Task: estimate the PBEsol result for RbKZnSn (space group P21/m) (+1.2% biaxial strain in the (001) plane).
Answer: volume 36.4 Å³ per atom

Task: estimate the r2SCAN result for TiS (space group P63/mmc) (-3.6% uniaxial strain along [1-100], other dimensions held).
Answer: density of states within about 0.2 eV of the Fermi level 0.492 states/eV per atom, mean Fermi velocity 2.863 10⁵ m/s, energy relative to the unstrained cell 12.46 meV/atom and uniaxial stress, positive in tension -8.393 GPa

Q: What does HSE06 give for NaRhO₂ (space group R3m, No. 160)?
A: The calculated band gap is 3.14 eV.
When NaRhO2 (R-3m) is measured, the band gap is 1.8 eV (298 K, UV-vis diffuse reflectance).

Task: estimate the PBEsol result for CaSn₂S₃ (space group P3̄m1, No. 164).
Answer: formation energy -1.00 eV per atom

Q: What does r2SCAN+SOC give for V3TaN (space group Pm-3m)?
A: The formation energy is -0.54 eV per atom.

Q: What does PBEsol give for TaPd₂ (space group I4/mmm, No. 139)?
A: The lowest optical phonon at the zone centre (negative if imaginary) is 128.9 cm⁻¹.

Task: estimate the HSE06 result for Ti₃RuRh₂ (space group P4/mmm, No. 123).
Answer: volume 14.5 Å³ per atom

Task: estimate the rev-vdW-DF2 result for Na₂AgAsS₄ (space group I4̄, No. 82).
Answer: calculated smallest direct gap 1.088 eV

Task: estimate the r2SCAN result for CdSnTe2 (space group R-3m).
Answer: resistivity times mean free path, ρλ (in the basal plane) 62.02 10⁻¹⁶ Ω m² and resistivity times mean free path, ρλ (along c) 56.31 10⁻¹⁶ Ω m²

Q: What does HSE06+D3(BJ) give for NOF (nitrosyl fluoride) (space group P2₁2₁2₁, No. 19) (remark: doubtful: it relaxed to a cell whose proportions differ from the given one's by over 8%)?
A: The lowest optical phonon at the zone centre (negative if imaginary) is 31.58 cm⁻¹.

Q: What does r2SCAN give for ZnCdSi₂P₃As (space group P1, No. 1)?
A: The static dielectric constant is 12.1.

Q: What does r2SCAN give for SiGe (space group P6₃mc, No. 186) ((101̄0) in-plane biaxial strain of -0.5%)?
A: The calculated smallest direct gap is 0.951 eV.

Q: What does PBEsol give for SrCu₃S₃O (space group Pm, No. 6)?
A: The volume is 18.9 Å³ per atom.

Q: What does LDA give for defect zinc-blende Si₃P₄ (remark: doubtful: the gap is so narrow that the bands may be crossed or inverted)?
A: The calculated band gap is 0.09 eV.

Task: estimate the PBEsol result for CrCo₅ (space group P6̄2m, No. 189) (remark: doubtful).
Answer: transverse speed of sound in a polycrystal 3.881 km/s and elastic Debye temperature 591.5 K

Q: What does r2SCAN give for Ca₂NI (space group P6₃/mmc, No. 194) (at p = 1.5 GPa)?
A: The volume is 22.2 Å³ per atom.

Q: What does LDA give for RbCdTlCl₆ (space group P312, No. 149) (remark: doubtful: it relaxed to a cell whose proportions differ from the given one's by over 8%)?
A: The volume is 29.5 Å³ per atom.

Task: estimate the r2SCAN+SOC result for Pb₂HgSn₂S₅ (space group R3̄m, No. 166).
Answer: volume 24.5 Å³ per atom

Q: What does HSE06 give for IrPtCuAl (space group Pmmm, No. 47)?
A: The transverse speed of sound in a polycrystal is 2.426 km/s and the elastic Debye temperature is 341.2 K.

Q: What does r2SCAN+D4 give for Cu3SbSe4 (space group P-43m)?
A: The density of states within about 0.2 eV of the Fermi level is 0.306 states/eV per atom.

Task: estimate the r2SCAN result for CsRbSb₂STe₃ (space group P1, No. 1).
Answer: hole mass (harmonic mean over directions) 1.867 m_e, highest zone-centre vibration of the computed cell 343.7 cm⁻¹ and energy of mixing from Rb2Sb2STe3 and Cs2Sb2STe3 in the P1 structure -1.303 meV/atom

Task: estimate the SCAN+rVV10 result for In₂Ga₃AlP₂As₄ (space group P1, No. 1).
Answer: volume 23.4 Å³ per atom

Q: What does PBEsol give for KSrI3 (space group Cmcm)?
A: The lowest optical phonon at the zone centre (negative if imaginary) is 20.34 cm⁻¹, the mean electronic relative permittivity is 3.515 and the long-wavelength refractive index (mean over directions) is 1.875.

Q: What does r2SCAN+D3(BJ) give for LiBSe₂ (space group I4̄2d, No. 122) (at p = 1.5 GPa)?
A: The volume is 17.0 Å³ per atom.

Task: estimate the r2SCAN result for TaTi₄C₅ (space group I4/m, No. 87).
Answer: density of states within about 0.2 eV of the Fermi level 0.200 states/eV per atom

Task: estimate the AM05 result for TaAs (tantalum arsenide) (space group I4₁md, No. 109) (uniaxial [001] strain of +1%) (remark: without LO-TO splitting).
Answer: highest zone-center phonon frequency 259 cm⁻¹
As measured, TaAs (I41md) has a highest zone-centre phonon of 261 cm⁻¹ (at room temperature, by polarised Raman scattering, on a single crystal).

Task: estimate the HLE17 result for scheelite-type zirconium germanate ((100) in-plane biaxial strain of +1.6%).
Answer: calculated smallest direct gap 4.414 eV

Q: What does PBEsol give for CaMgAgY (space group F4̄3m, No. 216) (uniaxial [110] strain of +2.4%)?
A: The calculated band gap is 0.00 eV.

Task: estimate the TASK result for PbB₂SeS₃ (space group C2, No. 5).
Answer: mean electron effective mass 0.74 electron masses

Task: estimate the r2SCAN+D3(BJ) result for KClF6 (space group R-3) (+2.25% uniaxial strain along [11-20], other dimensions held).
Answer: calculated band gap 3.53 eV

Task: estimate the r2SCAN result for Ba₂Au (space group P3̄m1, No. 164).
Answer: resistivity at 300 K 35.4 μΩ cm

Task: estimate the PBEsol result for TaNbCN (space group Imm2, No. 44) (lattice fixed to that of TaMoCN).
Answer: density of states within about 0.2 eV of the Fermi level 0.563 states/eV per atom, mean Fermi velocity 3.305 10⁵ m/s, Drude plasma energy (mean over directions) 4.402 eV and resistivity times mean free path, ρλ (mean over directions) 9.348 10⁻¹⁶ Ω m²